First-principles data

Task: estimate the optB88-vdW result for SnGeSeTe (Pmn21) (+1% uniaxial strain along [001]).
Answer: volume 30 Å^3/atom

Task: estimate the PET-OMat-S (machine-learned potential) result for PbPdO2 (Imma) (+1.5% uniaxial strain along [001]).
Answer: volume 16 Å^3/atom
In the lab, unstrained PbPdO2 (Imma) shows a volume of 15.05 Å³/atom (diffraction).

Q: What does PBE give for TaMo2 (Fmmm)?
A: The volume is 17 Å^3/atom.

Q: What does r²SCAN give for bcc Ni?
A: The volume is 11 Å^3/atom.
In experiments on Ni (Fm-3m), the volume is 10.94 Å³/atom (diffraction).